formula & symmetry & case & functional & remark & result & experiment \\
\hline
Ge$_3$C$_5$ & P$\bar{4}$3m & - & r2SCAN & - & hole conductivity effective mass (directional harmonic mean) 0.481 mₑ & - \\
Sr$_2$RuNbO$_6$ & P4/mbm & - & PBEsol & - & calculated density 6.226 g/cm^3; avg. NN distance r$_{NN}$ 2.084 Å; unit-cell parameter a 5.597 Å; length of lattice vector c 7.921 Å & - \\
PbSc2ZrO6 & R32 & at 12 GPa & PBEsol & - & electron effective mass m* 0.67 mₑ & - \\
KAlZr2O6 & P4/mmm & - & SCAN & doubtful: it includes the strain energy of another functional's geometry & ΔH$_f$ -2.63 eV per atom & - \\
Au$_2$NiAg & F$\bar{4}$3m & - & PBE & - & average band velocity magnitude at E$_F$ 5.422 10⁵ m/s & - \\
β-Si3N4 & P63/m & started as P63/m & PET-OMat-S (machine-learned potential) & - & energy per atom referenced to the I$\bar{4}$3d structure -95.34 meV/atom & - \\
ordered Hf$_{0.25}$Zr$_{0.5}$Ti$_{0.25}$O$_2$ & Pm & -1.2% biaxial strain in the (001) plane & PBEsol & - & average volume per atom 11.0 A^3/atom & - \\
smithsonite (ZnCO$_3$) & R$\bar{3}$c & - & PBEsol & - & average volume per atom 9.3 A^3/atom & volume = 9.39 Å³/atom (diffraction) \\
Li$_2$Br$_3$ & R$\bar{3}$c & at 4 GPa & PET-OMat-S (machine-learned potential) & - & average volume per atom 20.8 A^3/atom & - \\
NaZnCO$_3$F & P$\bar{6}$m2 & at 4 GPa & r2SCAN & - & unit-cell parameter a 4.806 Å; length of lattice vector c 3.755 Å; calculated density 3.701 g/cm^3; avg. NN distance r$_{NN}$ 1.611 Å; shortest bond length from O to its first coordination sphere 1.281 Å; maximum distance from O to its first-shell neighbors 1.281 Å & - \\
PrP & Fm$\bar{3}$m & - & PBE & - & unit-cell parameter a 5.858 Å; calculated density 5.681 g/cm^3; avg. NN distance r$_{NN}$ 2.929 Å & a = 5.86 Å (rock-salt), density = 5.72 g/cm³ \\
TaVP$_2$ & C2 & - & PBEsol & - & calculated electronic band gap 0.00 eV & - \\
ZrPt2Se6 & P-3m1 & - & SCAN & doubtful: it includes the strain energy of another functional's geometry & ΔH$_f$ -0.83 eV per atom & - \\
Cs3Bi & Fm-3m & at 2 GPa & PBE+D3(BJ) & - & VRH Poisson's ratio 0.327 & - \\
ordered Mg$_{0.5}$Cd$_{0.25}$Zn$_{0.25}$O & C2/m & +2% biaxial strain in the (100) plane, other dimensions held & PBEsol & doubtful & total energy per atom referenced to zero strain 9.277 meV/atom & - \\
NiO$_8$Cl$_2$ & - & two-dimensional crystal & r2SCAN & - & ionization potential 8.68 eV & - \\
La$_2$FeScO$_6$ & P4/mmm & at 20 GPa & PBEsol & doubtful & maximum local spin moment 1.982 μB & - \\
HfVO$_4$ & Pmmn & at 8 GPa & MACE-MPA-0+D3(BJ) (machine-learned potential) & - & average volume per atom 9.8 A^3/atom & - \\
ordered Mg$_{0.5}$Zn$_{0.5}$O & R$\bar{3}$m & -1.5% biaxial strain in the (0001) plane, other dimensions held & PBE & - & lowest zone-centre optic mode frequency (negative when imaginary) 169.8 cm⁻¹ & - \\
In3GaP4 & P3m1 & - & HSE06+D3(BJ) & - & calculated electronic band gap 1.36 eV & In0.75Ga0.25P (P63mc): band gap = 1.6 eV (nanostructure, 10 K, photoluminescence assigned to band-to-band emission) \\
Zr$_4$Ti$_2$NbN$_7$ & R$\bar{3}$m & -1% biaxial strain in the (0001) plane & PBE & - & out-of-plane strain normal to (0001) 0.882 % & - \\
NaLaZr$_2$O$_6$ & Fm$\bar{3}$m & - & SevenNet-0 (machine-learned potential) & - & average volume per atom 14.5 A^3/atom & - \\
zinc-blende FeN & - & +1% biaxial strain in the (001) plane & PET-OMat-S (machine-learned potential) & without LO-TO splitting & highest optical phonon frequency at Γ 606 cm⁻¹ & - \\
ordered Ta$_{1.6}$Nb$_{0.4}$Ge & C2/m & - & SevenNet-0 (machine-learned potential) & - & lowest zone-centre optic mode frequency (negative when imaginary) 37.53 cm⁻¹ & - \\
ScCuTe$_2$ & P3m1 & +2% uniaxial strain along [11-20] & PBE & - & average volume per atom 26.6 A^3/atom & - \\
Pb2SnHgTe4 & P4/mmm & (110) in-plane biaxial strain of +4.5% & PET-MAD-S 1.6 (machine-learned potential) & - & average volume per atom 35.6 A^3/atom & - \\
HoPtSb & F-43m & - & PET-OMat-S (machine-learned potential) & without LO-TO splitting & highest optical phonon frequency at Γ 143 cm⁻¹ & - \\
cubic CaHfO$_3$ & - & at 9 GPa & PBEsol & - & average volume per atom 12.8 A^3/atom & - \\
Fe$_3$Co$_5$ & Amm2 & -1.2% biaxial strain in the (001) plane & PBEsol & doubtful & density of states N(E) averaged over approximately E$_F$ ± 0.2 eV 1.221 states/eV per atom; degree of spin polarisation around E$_F$ -38.71 % & - \\
ZrAlN2 & P-3m1 & - & SevenNet-l3i5 (machine-learned potential) & - & stiffness matrix element C44 35.90 GPa & - \\
W2Pt & Fm-3m & - & r²SCAN+rVV10 & - & average volume per atom 18.4 A^3/atom & - \\
CoAl$_2$ & P$\bar{3}$m1 & at 4 GPa & MACE-MPA-0 (machine-learned potential) & - & average volume per atom 13.1 A^3/atom & - \\